- N₂OSi₂ [Pbcn], temperature: 300: Boltzmann equation in the hybrid HSE06 orientation-averaged phonon thermal conductivity at 300 K calculated with the HSE06 hybrid functional 68.9 W/(m K), HSE06-BTE phonon thermal conductivity at 300 K, minimised over all directions 53.49 W/(m K), max/min LTC anisotropy at 300 K (DFT-HSE06 + BTE) 1.48, mean relative phonon linewidth at 300 K (BTE, HSE06) 0.38 %, HSE06 BTE fraction of phonon thermal conductivity arising from intermode tunneling at 300 K 0.56 %
- CoCu₃O₆Rh₂ [P3̄m1], temperature: 300: Boltzmann equation in the hybrid HSE06 orientation-averaged phonon thermal conductivity at 300 K calculated with the HSE06 hybrid functional 87.5 W/(m K), HSE06-BTE phonon thermal conductivity at 300 K, minimised over all directions 66.65 W/(m K), max/min LTC anisotropy at 300 K (DFT-HSE06 + BTE) 1.47, mean relative phonon linewidth at 300 K (BTE, HSE06) 0.45 %, HSE06 BTE fraction of phonon thermal conductivity arising from intermode tunneling at 300 K 0.25 %
- Ga₂GeP₄Zn [I4̄], temperature: 300: Boltzmann equation in the hybrid HSE06 orientation-averaged phonon thermal conductivity at 300 K calculated with the HSE06 hybrid functional 60.7 W/(m K), HSE06-BTE phonon thermal conductivity at 300 K, minimised over all directions 57.64 W/(m K), max/min LTC anisotropy at 300 K (DFT-HSE06 + BTE) 1.08, mean relative phonon linewidth at 300 K (BTE, HSE06) 0.55 %, HSE06 BTE fraction of phonon thermal conductivity arising from intermode tunneling at 300 K 0.22 %
- LaOPZn [P4/nmm], temperature: 300: Boltzmann equation in the hybrid HSE06 orientation-averaged phonon thermal conductivity at 300 K calculated with the HSE06 hybrid functional 8.1 W/(m K), HSE06-BTE phonon thermal conductivity at 300 K, minimised over all directions 3.32 W/(m K), max/min LTC anisotropy at 300 K (DFT-HSE06 + BTE) 3.17, mean relative phonon linewidth at 300 K (BTE, HSE06) 1.91 %, HSE06 BTE fraction of phonon thermal conductivity arising from intermode tunneling at 300 K 1.55 %
- CuLaO₂ [P6₃/mmc], temperature: 300: Boltzmann equation in the hybrid HSE06 orientation-averaged phonon thermal conductivity at 300 K calculated with the HSE06 hybrid functional 15.5 W/(m K), HSE06-BTE phonon thermal conductivity at 300 K, minimised over all directions 13.55 W/(m K), max/min LTC anisotropy at 300 K (DFT-HSE06 + BTE) 1.44, mean relative phonon linewidth at 300 K (BTE, HSE06) 2.57 %, HSE06 BTE fraction of phonon thermal conductivity arising from intermode tunneling at 300 K 0.92 %
- BMoO₃ [R3̄c], temperature: 300: Boltzmann equation in the hybrid HSE06 (remark: without scattering by spins) orientation-averaged phonon thermal conductivity at 300 K calculated with the HSE06 hybrid functional 36.1 W/(m K), HSE06-BTE phonon thermal conductivity at 300 K, minimised over all directions 33.35 W/(m K), max/min LTC anisotropy at 300 K (DFT-HSE06 + BTE) 1.12
- Ca₂Ge₃O₈ [C2/m], temperature: 300: Boltzmann equation in the hybrid HSE06 orientation-averaged phonon thermal conductivity at 300 K calculated with the HSE06 hybrid functional 7.5 W/(m K), HSE06-BTE phonon thermal conductivity at 300 K, minimised over all directions 6.01 W/(m K), max/min LTC anisotropy at 300 K (DFT-HSE06 + BTE) 1.66, mean relative phonon linewidth at 300 K (BTE, HSE06) 2.49 %, HSE06 BTE fraction of phonon thermal conductivity arising from intermode tunneling at 300 K 6.38 %
- NdCrB4 [Cmmm], temperature: 300: Boltzmann equation in the hybrid HSE06 (remark: without scattering by electrons or spins, k-mesh untested; metallic, and in good metals electrons carry most of the heat; the lattice part leaves out scattering by electrons, so may be too high) orientation-averaged phonon thermal conductivity at 300 K calculated with the HSE06 hybrid functional 39.6 W/(m K), HSE06-BTE phonon thermal conductivity at 300 K, minimised over all directions 33.93 W/(m K), max/min LTC anisotropy at 300 K (DFT-HSE06 + BTE) 1.44
- Br₅ILu₂ [F222], temperature: 300: Boltzmann equation in the hybrid HSE06 orientation-averaged phonon thermal conductivity at 300 K calculated with the HSE06 hybrid functional 0.56 W/(m K), HSE06-BTE phonon thermal conductivity at 300 K, minimised over all directions 0.55 W/(m K), max/min LTC anisotropy at 300 K (DFT-HSE06 + BTE) 1.04, mean relative phonon linewidth at 300 K (BTE, HSE06) 3.23 %, HSE06 BTE fraction of phonon thermal conductivity arising from intermode tunneling at 300 K 15.06 %
- layered LiCoO2 [R-3m], temperature: 300: Boltzmann equation in the hybrid HSE06 orientation-averaged phonon thermal conductivity at 300 K calculated with the HSE06 hybrid functional 25.0 W/(m K), HSE06-BTE phonon thermal conductivity at 300 K, minimised over all directions 7.57 W/(m K), max/min LTC anisotropy at 300 K (DFT-HSE06 + BTE) 4.44, mean relative phonon linewidth at 300 K (BTE, HSE06) 1.74 %, HSE06 BTE fraction of phonon thermal conductivity arising from intermode tunneling at 300 K 0.93 % [experimental value: thermal conductivity = 4 W/(m K) (polycrystal, 280 K, steady-state)]
- N₄WY₂ [Pnma], temperature: 300: Boltzmann equation in the hybrid HSE06 orientation-averaged phonon thermal conductivity at 300 K calculated with the HSE06 hybrid functional 7.77 W/(m K), HSE06-BTE phonon thermal conductivity at 300 K, minimised over all directions 5.13 W/(m K), max/min LTC anisotropy at 300 K (DFT-HSE06 + BTE) 1.86, mode-averaged phonon linewidth normalized by frequency at 300 K with the HSE06 hybrid functional 1.7 %, HSE06 BTE fraction of phonon thermal conductivity arising from intermode tunneling at 300 K 3.73 %